CaZn2Si2O7·H2O (Aea2): theory against experiment

Volume
- experiment: 11.27 Å³/atom (293 K, diffraction)
- calculated, r²SCAN+rVV10: 11.06 Å³/atom
- calculated, r2SCAN: 11.18 Å³/atom